Computed values

PBE predicts that fcc lithium metal (+3% biaxial strain parallel to (111)) has a density of states within about 0.2 eV of the Fermi level of 0.484 states/eV per atom, a mean Fermi velocity of 8.389 10⁵ m/s, an energy relative to the unstrained cell of 3.997 meV/atom and a mean in-plane stress, positive in tension of 0.890 GPa.
r2SCAN+rVV10 gives FeCo2Te4 (space group C2/m) a density of states within about 0.2 eV of the Fermi level of 0.395 states/eV per atom, a spin polarisation near the Fermi level of -14.36 % and a largest spin moment on one atom of 2.663 μB.
r2SCAN gives Al2AsSb (space group P4/mmm) (at 1 GPa) a density of states within about 0.2 eV of the Fermi level of 0.492 states/eV per atom.
PBE+D3(BJ) predicts that Mo1 S2 Se2 W1 (space group P3m1) (+0.5% biaxial strain parallel to (0001)) has a volume of 18.6 Å³/atom.
PBEsol predicts that Cu1 F12 Fe1 Rh2 (space group P-1) has a formation energy of -1.76 eV/atom.
PBE0@PBE predicts that Al2 Ga1 In1 N4 (space group P-42m) has a theoretical smallest direct gap of 3.719 eV.
optB88-vdW+U gives KCuHgI4 (space group P222) a mean electron effective mass of 0.36 m_e.
SevenNet-l3i5 (machine-learned potential) predicts that CuAu-I ordered InGaAs2 (space group P-4m2) (-0.75% biaxial strain parallel to (001)) has a volume of 26.5 Å³/atom.
PBE predicts that ZrTaAlC (space group P-3m1) has a density of states within about 0.4 eV of the Fermi level of 0.363 states/eV per atom.
PBEsol gives Hf1 N2 V1 (space group P-6m2) a bulk modulus of 294 GPa.
MACE-MPA-0 (machine-learned potential) predicts that Al1 As1 In2 P2 (space group I-4m2) has a volume of 25.3 Å³/atom.
PBE gives Al2 Ga1 In1 O6 (space group R3) a mean electron effective mass of 0.28 m_e.
SevenNet-l3i5 (machine-learned potential) predicts that F1 Na1 Nb4 O5 (space group P4/mmm) has a lowest optical phonon at the zone centre (negative if imaginary) of -91.25 cm⁻¹.
PBEsol predicts that tetragonal BTO (space group P4mm) (-1.5% biaxial strain parallel to (001)) has a lattice constant a of 3.900 Å, a density of 6.174 g/cm³, a mean distance to the nearest neighbour of 2.070 Å, a shortest distance from O to its first shell of neighbours of 1.835 Å and a longest distance from O to its first shell of neighbours of 1.958 Å. In the lab, unstrained BaTiO3 (P4mm) shows a density of 6.02 g/cm³ (300 K). In the lab, unstrained BaTiO3 (tetragonal perovskite, P4mm) shows a = 3.98, c = 4.01 Å (298 K).
rev-vdW-DF2 gives CrSe2 (space group P-3m1) a lattice constant a of 3.487 Å, a lattice constant c of 5.631 Å, a density of 5.878 g/cm³, a mean distance to the nearest neighbour of 2.479 Å, a shortest distance from Se to its first shell of neighbours of 2.479 Å and a longest distance from Se to its first shell of neighbours of 2.479 Å. Measurements on it find a = 3.399, c = 5.915 Å (octahedral coordination).
SevenNet-0 (machine-learned potential) gives Hf1 N5 Ti2 Zr2 (space group C2/m) (+2% biaxial strain parallel to (001)) an energy relative to the unstrained cell of 12.44 meV/atom and a mean in-plane stress, positive in tension of 8.660 GPa.
LDA gives Ba2 O6 Pd1 W1 (space group Fm-3m) (remark: doubtful: it includes the strain energy of another functional's geometry) a formation energy of -2.47 eV/atom.
LDA predicts that In2 O3 S3 V2 (space group C2) (nonmagnetic calculation) has a density of states within about 0.4 eV of the Fermi level of 0.606 states/eV per atom.
PBE predicts that Mo1 Se4 Ta1 (space group P-3m1) (remark: doubtful: it includes the strain energy of another functional's geometry) has a formation energy of -0.72 eV/atom.
optB88-vdW gives In1 Li1 (space group Pm-3m) a volume of 19.9 Å³/atom. In experiments on In1 Li1 (Fd-3m), the volume is 19.53 Å³/atom (diffraction).
PBE predicts that Al1 Sn1 (space group P-6m2) has a volume of 25.4 Å³/atom.
WC predicts that Ba2 O6 Sn1 Zr1 (space group P4/mmm) (+1.5% biaxial strain parallel to (100)) has a theoretical band gap of 1.66 eV. Measurements on unstrained BaZr0.5Sn0.5O3 (alloy, Pm-3m) find a band gap of 4.2 eV (UV-vis diffuse reflectance at room temperature).
r2SCAN predicts that copper zinc tin sulfide (space group I-42m) has a formation energy of -0.59 eV/atom. Experimentally, Cu2ZnSnS4 (I-4) has a formation enthalpy of -468 kJ/mol (at 298 K, by reaction calorimetry from simple sulphides).
LDA predicts that Mo2 Se7 Te1 W2 (space group P3m1) (remark: doubtful: it includes the strain energy of another functional's geometry) has a formation energy of -0.59 eV/atom.